DFT results

MgPbSSe (C2/m, no. 12) by DFT (PBEsol) => volume 22.9 A^3/atom
ordered InP0.8Sb0.2 (Imm2, no. 44) by DFT (r2SCAN) => conduction-band effective mass 0.05 m_e
ordered Sn0.3Si0.7 (I-4m2, no. 119), P = 1 GPa by PET-OMAD-S (machine-learned potential) => volume 23.4 A^3/atom
CaSiZn (C2/m, no. 12) by PET-MAD-S 1.6 (machine-learned potential) => volume 19.7 A^3/atom
strontium zirconium trioxide (P63/mmc, no. 194) by hybrid DFT (HSE06) => enthalpy of formation -3.30 eV atom⁻¹; vs expt.: SrZrO3 (Pnma): formation enthalpy -1767.3 kJ/mol, or -3.6634 eV/atom (298 K)
Sc2Se4Sn (R-3m, no. 166) by r2SCAN+rVV10 => enthalpy of formation -1.46 eV atom⁻¹
NiCN2 (R-3m) by DFT (r2SCAN) => conduction-band effective mass 1.00 m_e
zinc-blende AlAs (F-43m) by HISS => calculated Eg (direct) 3.356 eV; vs expt.: smallest direct gap 3.03 eV (zinc blende, 300 K)
VNb2 (I4/mmm), on the lattice of VMo2 by DFT (r2SCAN) => average distance from each atom to its closest neighbor 2.650 Å, mean Nb-site bond distance (CN = 8) 2.697 Å
PbV2 (I4/mmm, no. 139), with the lattice vectors of Ta2Pb by DFT (LDA) => lowest ω_opt(Γ) (< 0 if imaginary) 96.73 cm^-1
BiO6SbSr2 (C2/m, no. 12) by r2SCAN+D4 => volume 14.7 A^3/atom
HgO2Rb2 (I4/mmm, no. 139) by DFT (PBEsol) => lattice constant a 4.118 Å, unit cell dimension c 14.20 Å, ρ 5.564 g/cm³, average distance from each atom to its closest neighbor 2.287 Å, distance from rubidium to the closest atom in its first coordination shell 2.748 Å, distance from Rb to its farthest first-shell neighbor 2.939 Å; vs expt.: a = 4.13, c = 14.19 Å (powder, diffraction)
BaO2 (C2/m), on the lattice of SrO2 by DFT (r2SCAN) => average distance from each atom to its closest neighbor 1.784 Å, mean Ba-site bond distance (CN = 8) 2.688 Å
bismuth oxysulphide (P-3m1, no. 164), -2% (0001) biaxial strain by hybrid DFT (HSE06) => calculated Eg (direct) 2.960 eV, strain energy Es 7.691 meV atom⁻¹, average of the two in-plane principal stresses (tension taken as positive) -3.305 GPa
nickel trialuminide (C2/m, no. 12), +2% [100] uniaxial strain by MEAM (force field) => strain energy Es 4.753 meV atom⁻¹, uniaxial tensile stress (negative in compression) 1.720 GPa
Au3RhTi4 (I4/mmm, no. 139) by hybrid DFT (HSE06) => average DOS within approximately ±0.2 eV of the Fermi level 0.879 states/eV per atom
titanium monosulphide (P63/mmc, no. 194), uniaxial [1-100] strain of -3.6%, laterally clamped by DFT (PBEsol) => average DOS within approximately ±0.2 eV of the Fermi level 0.461 states/eV per atom, Fermi velocity averaged over the Fermi surface 2.873 10⁵ m/s, strain energy Es 13.60 meV atom⁻¹, uniaxial tensile stress (negative in compression) -9.259 GPa
Hf2NSe (R3m, no. 160) by TM => average DOS within approximately ±0.2 eV of the Fermi level 0.566 states/eV per atom, Fermi velocity averaged over the Fermi surface 4.783 10⁵ m/s
Al2CuGaGe2Sc3 (Amm2, no. 38) by DFT (r2SCAN) => ρ 5.029 g/cm³, average distance from each atom to its closest neighbor 2.605 Å, lattice constant a 3.935 Å, unit-cell edge length b 11.56 Å, unit cell dimension c 6.783 Å, mean Cu-site bond distance (CN = 9) 2.591 Å
BaGe2RhSn (I4mm, no. 107), with the lattice vectors of BaNiSnGe2 by DFT (PBEsol) => out-of-plane (c-axis) ρλ product 16.94 10⁻¹⁶ Ω m²
MgZn2Se3 (P-4m2) by BEEF-vdW => conduction-band effective mass 0.13 m_e
ordered Hf0.5Zr0.5S0.75Se1.25 (P3m1, no. 156), +3% biaxial (0001) strain at constant perpendicular cell length by r2SCAN+D3(BJ) => strain energy Es 20.24 meV atom⁻¹, average of the two in-plane principal stresses (tension taken as positive) 4.183 GPa
ordered Mg0.5Zn0.5S0.5Se0.5 (Pmm2, no. 25), +1% (001) biaxial strain by DFT (r2SCAN) => strain energy Es 0.928 meV atom⁻¹, average of the two in-plane principal stresses (tension taken as positive) 0.668 GPa
Cu2InAlS4 (I-42m), -4.5% uniaxial strain along [001] by AM05 => volume 19.2 A^3/atom